Computed values

rhombohedral Fe$_2$O$_3$ in R-3c by rigid-ion Morse (force field) → V/N 9.5 Å3/atom [experimental value: volume 10.09 Å³/atom (diffraction)]